First-principles data

Li4Co3Fe(PO4)4 [Pm] / r²SCAN+U / maximum local magnetic moment 3.45 μB / volume magnetization μ_0M 0.04 T / energy change from FM to the most stable non-FM ordering -9 meV per magnetic atom
spinel FeYb₂S₄ / DFT-r2SCAN / maximum local magnetic moment 3.68 μB / volume magnetization μ_0M 0.44 T / absolute spin polarisation at the Fermi level 100 % / energy change from FM to the most stable non-FM ordering 6 meV per magnetic atom
TiZr₃N₄ [Pm3̄m] / DFT-r2SCAN / maximum local magnetic moment 0.47 μB / volume magnetization μ_0M 0.00 T / absolute spin polarisation at the Fermi level 0.00 % / energy change from FM to the most stable non-FM ordering -23 meV per magnetic atom
CdMn4Se8 [F-43m] / DFT-r2SCAN / maximum local magnetic moment 3.69 μB / volume magnetization μ_0M 0.54 T / absolute spin polarisation at the Fermi level 100 % / energy change from FM to the most stable non-FM ordering 44 meV per magnetic atom
thiospinel Cr₂MnS₄ / DFT-r2SCAN / maximum local magnetic moment 4.14 μB / volume magnetization μ_0M 0.54 T / energy change from FM to the most stable non-FM ordering -5 meV per magnetic atom; vs experiment: ordered moment 4.7 μB (powder, for Mn, 4.2 K, neutron diffraction), saturation moment per atom 0.171 μB (spinel, canted Yafet-Kittel spin structure)
Co₇Ti₄Ge₆ [Im3̄m] / DFT-r2SCAN / maximum local magnetic moment 1.06 μB / volume magnetization μ_0M 0.05 T / absolute spin polarisation at the Fermi level 88 % / energy change from FM to the most stable non-FM ordering -19 meV per magnetic atom
Co₃Ta₂Ge [P6₃/mmc] / DFT-r2SCAN / maximum local magnetic moment 1.05 μB / volume magnetization μ_0M 0.00 T / absolute spin polarisation at the Fermi level 0.00 % / energy change from FM to the most stable non-FM ordering -7 meV per magnetic atom
NdPrSb [I4/mmm] / DFT-r2SCAN (remark: 4f moments left out) / maximum local magnetic moment 0.25 μB / volume magnetization μ_0M 0.10 T / absolute spin polarisation at the Fermi level 33 % / energy change from FM to the most stable non-FM ordering 7 meV per magnetic atom